Calculated properties

| formula | symmetry | case | measured | method | remark | V/N [Å³/atom] |
|---|---|---|---|---|---|---|
| orthorhombic PbTiO3 | Imma | - | PbTiO3 (P4mm): volume = 12.62 Å³/atom (298 K, diffraction) | PBEsol+U | - | 13.2 |
| hexagonal Ti3Ir2Ga3 | P-62m | - | - | r²SCAN | - | 15.7 |
| tetragonal RbIn2ClBr2 | I4/mmm | - | - | PET-MAD-S 1.6 (machine-learned potential) | - | 36.3 |
| rhombohedral TlFeB2O6 | R-3 | - | - | HSE06 | not the ground state | 10.1 |
| monoclinic CaZn3Se4 | Pm | - | - | r²SCAN | - | 25.5 |
| trigonal Hg2Cd4S3Se3 | P3m1 | - | - | Stillinger-Weber (force field) | - | 26.3 |
| orthorhombic AlNb2Mo3 | Cmmm | - | - | r²SCAN+SOC | - | 16.2 |
| trigonal Hg2ZnSSe2 | P3m1 | - | - | r²SCAN | - | 26.0 |
| orthorhombic TaVGa | Imma | biaxial ε_∥ = +0.5%, (100) plane | - | HSE12s | - | 15.1 |
| monoclinic Hg6Se5S | C2 | - | - | r²SCAN+D3(BJ) | - | 26.0 |
| trigonal MgLaAu2Zn2 | P-3m1 | - | - | HSE06 | - | 20.8 |
| monoclinic AgAsCO | P2_1/m | - | - | HSE06+D3(BJ) | - | 20.4 |
| CdCuO2 | I-42d | - | - | MACE-MPA-0 (machine-learned potential) | - | 14.2 |
| delafossite CuAlO2 | R-3m | - | volume = 10.04 Å³/atom (diffraction) | HISS | - | 9.9 |
| Sr2Sb2O2S3 | C2/m | +2.4% biaxial strain in the (001) plane | - | PBEsol | - | 22.0 |
| SrCaI4 | P2/m | -1% biaxial strain in the (100) plane | - | HSE06+D3 | - | 44.2 |
| tetragonal ZnGa2SiAs4 | I-42m | biaxial ε_∥ = -2%, (100) plane | - | HISS | - | 21.4 |
| wurtzite AlP | P63mc | +2% biaxial strain in the (0001) plane | - | PET-OMat-S (machine-learned potential) | - | 21.5 |
| monoclinic Hf2SnS4TeSe | Cm | - | - | HSE06+D3(BJ) | - | 23.8 |
| ScPtCu | Cmcm | - | - | PET-OMat-S (machine-learned potential) | - | 16.7 |
| cubic Ir2Si | Fm-3m | - | - | PBEsol | - | 14.6 |
| orthorhombic NbVW2 | Cmmm | - | - | HSEsol | - | 15.2 |
| orthorhombic ScAl3Si2O10 | Pnn2 | - | - | PBEsol | - | 11.4 |
| cubic NiPtAl2 | Fm-3m | - | - | LDA | - | 12.8 |
| ZrPtPb | F-43m | - | - | MS1 | - | 22.2 |
| cubic CdRhNiSn | F-43m | - | - | MACE-MPA-0 (machine-learned potential) | - | 16.2 |
| KZn2BO3Cl2 | R32 | +0.75% biaxial strain in the (0001) plane | - | r²SCAN | - | 20.8 |
| orthorhombic NbSi3CGe3 | Pmm2 | - | - | PET-MAD-S 1.6 (machine-learned potential) | - | 19.0 |
| rhombohedral Ga3BP4 | R3m | at 20 GPa | - | PBEsol | - | 15.4 |
| Ir5RhSi4 | C2/m | - | - | PBEsol | - | 13.9 |
| Sc2Ru4BCSi2 | Amm2 | - | - | LDA | - | 12.9 |
| tetragonal AgCuSc2S4 | I-42m | - | - | PBEsol | - | 21.6 |